Calculated properties

| Formula | Symmetry | System | Functional | Remark | Result | measured |
|---|---|---|---|---|---|---|
| δ′-NbN | P63/mmc | +1.5% uniaxial strain along [1-100] | DFT (r2SCAN) | - | lattice parameter along the a axis 3.000 angstrom; cell parameter along the c axis 5.567 angstrom; mass per unit volume 8.265 g/cm3; ⟨dNN⟩ 2.211 angstrom; distance from nitrogen to the closest atom in its first coordination shell 2.211 angstrom; longest N–neighbour distance in the first coordination sphere 2.225 angstrom | unstrained NbN (P63/mmc): a = 2.967, c = 5.538 Å (diffraction); unstrained NbN (δ, cubic, B1 (rock-salt), Fm-3m): density 8.47 g/cm³ (calculated from X-ray lattice constants) |
| C16 NiZr2 | - | - | HISS | - | theoretical bandgap 0.00 eV | band gap 0 eV (a metal, no gap) |
| Ag2V | P6/mmm | - | DFT (r2SCAN) | not the ground state; doubtful | E_form 0.48 eV/atom | - |
| Hf2N2Se | Immm | - | DFT (r2SCAN) | without LO-TO splitting | highest Γ-point phonon frequency 684 cm-1 | - |
| dehydroxylated pyrophyllite (Al2Si4O11) | P-1 | - | PBEsol+D3(BJ) | - | theoretical bandgap 4.34 eV | - |
| NiFe | Cmmm | - | DFT-PBEsol | - | magnetization M 1.60 μB/atom | NiFe (alloy, Fm-3m): saturation moment per atom 1.64 μB (magnetic induction) |
| Pt2Sc3Zn | P4/mmm | - | DFT-PBEsol | - | intraband plasma frequency ωp (isotropic average) 4.698 eV; basal-plane Drude plasma energy ħω_p 5.484 eV; Drude plasma energy ħω_p along the c axis 2.464 eV; ⟨ρλ⟩ (orientational average) 12.31 10⁻¹⁶ Ω m²; resistivity–mean free path product in the basal plane 9.337 10⁻¹⁶ Ω m²; ρλ figure of merit for c-axis transport 33.88 10⁻¹⁶ Ω m² | - |
| Al3Ga2GeLa6 | C2 | - | DFT (r2SCAN) | - | theoretical bandgap 0.00 eV | - |
| In4PdZn | P4/mmm | - | DFT (r2SCAN) | - | ρλ figure of merit for c-axis transport 11.53 10⁻¹⁶ Ω m² | - |
| As4Bi2Ga3In3 | P3m1 | - | hybrid DFT (HSE06) | doubtful | theoretical bandgap 0.31 eV | - |
| Al3GaN4 | Amm2 | - | MACE-MPA-0 (machine-learned potential) | - | highest phonon frequency at q = 0 for the cell used in the calculation 792.9 cm-1; energy of mixing ΔE_mix (reference states: GaN and AlN, both in space group P42/mnm) 2.937 meV/atom | - |
| BeMgSe2 | I-42d | - | DFT (r2SCAN) | - | volume 21.3 Å^3/atom | - |
| CaCuLaNi | Amm2 | - | PET-OMat-S (machine-learned potential) | - | E_form -0.22 eV/atom | - |
| Co3NiPd2Pt2 | C2/m | - | DFT-PBEsol | - | bulk modulus K 232 GPa | - |
| MgMn3STe3 | C2 | - | DFT (r2SCAN) | - | E_form -0.81 eV/atom | - |
| GeI2SSr4 | P2/m | - | PET-OMat-S (machine-learned potential) | - | bulk modulus K 24 GPa | - |
| AlGa2InP4 | Amm2 | - | DD-r²SCANH | - | theoretical smallest valence-to-conduction band gap at the same k-point 2.279 eV | - |
| C3Ti2V | P-3m1 | - | hybrid DFT (HSE06) | without LO-TO splitting | highest Γ-point phonon frequency 734 cm-1 | - |
| Al2TaW | Cmmm | - | MS1 | - | volume 15.8 Å^3/atom | - |
| Ge2Si3C2 | R3m | at 4 GPa | MACE-MPA-0 (machine-learned potential) | without LO-TO splitting | highest Γ-point phonon frequency 704 cm-1 | - |
| BaPdSn3 | I4mm | - | optB88-vdW | - | density of states within about 0.2 eV of the Fermi energy 0.371 states/eV per atom | - |
| Ca6Ni3Pd2Rh | Immm | - | BLYP | doubtful: it includes the strain energy of another functional's geometry | energy of mixing ΔE_mix (reference states: Ca2NiPd and Ca2NiRh, both in space group Fm-3m) 3.445 meV/atom | - |
| Al2GaN3 | I4/mmm | ε_biax = +0.8% in the (001) plane | DFT (r2SCAN) | - | perpendicular strain ε⊥ along the (001) normal -0.672 % | - |
| TiPt2Se6 | P-3m1 | - | LDA (VWN) | - | density of states within about 0.2 eV of the Fermi energy 0.247 states/eV per atom | - |
| Ga6InP7 | R3m | ε_biax = +2% in the (0001) plane | DFT (r2SCAN) | without LO-TO splitting | highest Γ-point phonon frequency 385 cm-1 | - |
| PtTe5 | Cmmm | external pressure of 3 GPa | optPBE-vdW | without LO-TO splitting | highest Γ-point phonon frequency 155 cm-1 | - |
| Al3Ni2 | Immm | biaxially strained by +2% in the (100) plane, cell otherwise fixed | r²SCAN+rVV10 | - | density of states within about 0.2 eV of the Fermi energy 0.426 states/eV per atom; E_strain 10.55 meV/atom; half-trace of the in-plane stress tensor (compression negative) 6.195 GPa | - |
| InSb2O4Br | P4/mmm | - | r²SCAN+D4 | - | E_form -1.56 eV/atom | - |
| Cu2GaInSe2Te2 | P1 | - | HISS | - | theoretical bandgap 1.61 eV | - |
| B2LuRh3 | P6/mmm | - | DFT-PBEsol | - | density of states within about 0.2 eV of the Fermi energy 0.372 states/eV per atom; intraband plasma frequency ωp (isotropic average) 4.922 eV; basal-plane Drude plasma energy ħω_p 2.692 eV; Drude plasma energy ħω_p along the c axis 7.628 eV; ⟨ρλ⟩ (orientational average) 12.50 10⁻¹⁶ Ω m²; resistivity–mean free path product in the basal plane 33.16 10⁻¹⁶ Ω m² | - |
| Mg3HgSe4 | P-43m | - | PBEsol+D3(BJ) | - | bulk modulus K 51 GPa | - |
| AlIn2P3 | P-3m1 | ε_biax = -1% in the (0001) plane | WC | - | density of states within about 0.2 eV of the Fermi energy 0.488 states/eV per atom | - |